crystal, symmetry, measured, theory, volume [Å³/atom]
cubic lanthanum niobate (LaNbO₄), "F4̄3m, No. 216", LaNbO4 (C2/c): volume 13.95 Å³/atom (diffraction), DFT-r2SCAN, 36